At the r2SCAN level, O_N (next to 4 Ga) in Al1 Ga5 N3 P3 (P3m1) (1-in-12 replacement) (remark: doubtful) shows a substitution energy E_sub of -1.64 eV.

At the PBE level, the Pt1 Se1 Te1 (112̄0) surface (P3̄m1) (film 7.8 angstroms in thickness) shows an electronic density of states near the Fermi level (within about 0.2 eV) of 0.580 states/eV per atom.

At the PBEsol level, a (111)-cut slab of Cu3 Ni1 (~8 Å thick, outermost Cu replaced by Pt) (remark: doubtful) shows an electronic density of states near the Fermi level (within about 0.2 eV) of 1.027 states/eV per atom.

At the PBEsol level, a (110) film of GaAlN2 (about 10 Å thick ({100} on the underlying cubic axes), with Y for the outermost Al) shows an average nearest-neighbour interatomic distance of 2.043 Å, a vertical height h between the lowest and highest atoms of 10.33 Å and a first-neighbor distance from a substitutional site to the film's host atoms of 2.136 Å.

At the MACE-MPA-0 (machine-learned potential) level, C3 Si5 Sn2 (Cm) shows a Debye temperature from elastic wave velocities of 314.0 K.

At the LDA level, Ca1 Ga2 (P6₃/mmc) shows an electronic density of states near the Fermi level (within about 0.2 eV) of 0.146 states/eV per atom.

According to r2SCAN, the Sb2 Sn2 Te5 (010) surface (Cm) (film 12.4 angstroms in thickness) (remark: doubtful: it includes the strain energy of another functional's geometry) has a surface energy per unit area of 0.19 J m-2.

According to LDA, the Ni1 Si2 Ti1 (100) surface (Pmmn) (film 5.8 angstroms in thickness) has a workfunction of 4.78 eV.

According to r2SCAN, a sheet of ZrSnS2Se2 (Pm) (2 layers) has an electronic density of states near the Fermi level (within about 0.2 eV) of 0.115 states/eV per atom.

According to HSE03, a sheet of VSe2 (P-3m1) (4 layers) (remark: not the ground state) has a largest single-site spin moment (m_max) of 1.319 μB.

At the PBE level, M'-YTaO₄ shows a V/N of 12.6 Å3/atom. Experiment gives YTaO4 (P2/c) a volume of 12.21 Å³/atom (diffraction).

According to PBEsol, the Ba1 Ca2 F6 (101̄0) surface (P3̄m1) (film 7.0 angstroms in thickness) has a conduction band minimum below the vacuum level of 1.38 eV.

According to PET-OMat-S (machine-learned potential), the tetragonal LaC₂ (001) surface (I4/mmm) (film 19.6 angstroms in thickness) has a surface energy per unit area of 0.88 J m-2.

At the HSE06 level, ordered In₀.₄Ga₀.₂Al₀.₄P (R3m) shows a theoretical E_gap of 1.94 eV.

At the r2SCAN level, neutral Bi_Li (site 4 of 4) in Ag2 Bi1 In1 Li4 (R3m) (32-atom supercell) shows an electronic density of states near the Fermi level (within about 0.4 eV) of 0.226 states/eV per atom.

At the PBE level, the C2 Nb1 Si1 (112̄0) surface (R3m) (film 8.0 angstroms in thickness) shows an electronic density of states near the Fermi level (within about 0.2 eV) of 0.282 states/eV per atom.

According to PBEsol, a (110) slab of orthorhombic tridymite (SiO₂) (C222₁) (film 8.7 angstroms in thickness) has an average nearest-neighbour interatomic distance of 1.620 Å, a geometric slab thickness excluding atomic radii of 5.430 Å and a shortest nearest-neighbor distance of 1.594 Å.

At the PBE level, a 2D slab of Bi2 Te3 (R3̄m) (number of layers: 1) shows an ionization energy of 5.31 eV. In experiments on Bi2 Te3 (R-3m), the ionisation energy is 5.3 eV (photoemission threshold).

According to PBE, the (10-10) surface of anti-CdI2-type Ti2O (P-3m1) (10.2 Å film) has a workfunction of 3.61 eV.

According to PBE, the Au1 Cu1 Sn2 (112̄0) surface (P3̄m1) (film 8.6 angstroms in thickness) has a workfunction of 4.42 eV.

At the PBEsol level, a neutral As vacancy in Li6SbAs (R-3m) (32-atom cell) (remark: doubtful: the moment doesn't fit the electron count, so bands are partly filled on this k-mesh) shows a total spin moment ms of the cell of 0.836 μB and a largest single-site spin moment (m_max) of 0.012 μB.

At the PBE level, the ordered Ga₀.₈Al₀.₂As (100) surface (I4̄) (film 9.0 angstroms in thickness) shows a conduction band minimum below the vacuum level of 4.05 eV.

According to PBEsol, a (110) film of InAs (about 9 Å thick) has a unit cell dimension a of 4.307 Å, a lattice constant b of 6.092 Å, an average nearest-neighbour interatomic distance of 2.620 Å and a vertical height h between the lowest and highest atoms of 7.025 Å.

According to HSE06@PBE, neutral Ga_In in ordered In₀.₂₅Ga₀.₂₅Al₀.₅N (I4̄) (32-atom supercell) has a theoretical maximum bandgap in the neighbourhood of the Fermi energy of 3.164 eV and a theoretical HOMO-LUMO energy gap ΔEHL of 3.164 eV.

At the PBE level, neutral V_Si (site 2 of 2) in Si-XII (32-atom supercell) shows an average outward displacement of the defect's nearest neighbors of -0.387 Å and a greatest distance moved by any host atom of 1.155 Å.

At the PET-OMAD-S (machine-learned potential) level, a neutral C interstitial in D023 ZrAl3 (I4/mmm) (40-atom cell, Al-rich) shows a defect formation enthalpy ΔHf of 1.33 eV.

At the HSE06@PBE level, the Ba1 Ca2 S3 (112̄0) surface (P3̄m1) (film 8.3 angstroms in thickness) shows a theoretical Eg (direct) of 3.375 eV.

According to PBEsol+D3(BJ), the (001) surface of Cs3HF2 (Immm) (12.8 Å film) (remark: doubtful: it includes the strain energy of another functional's geometry) has a surface energy per unit area of 0.41 J m-2.

According to PBE, neutral Oᵢ in Ge1 Se2 (I4̄2d) (Ge-rich environment, 24 atoms per supercell) has a defect formation enthalpy ΔHf of -0.67 eV.

According to HSE06@PBE, the Bi1 I1 S1 (010) surface (Pnma) (film 4.2 angstroms in thickness) has a conduction band minimum below the vacuum level of 4.23 eV. Experimentally, Bi1 I1 S1 (Pnma) has an electron affinity of 4.3 eV (film, nanostructure, UPS ionisation energy minus optical gap).

According to PBE+D3(BJ), ordered LiGa₀.₅Al₀.₂₅In₀.₂₅O₂ (C2) (remark: doubtful: it includes the strain energy of another functional's geometry) has a heat of formation of -2.14 eV atom⁻¹.

According to PW91, Cl2 Fe1 H4 O2 (C2/m) has a largest single-site spin moment (m_max) of 3.469 μB.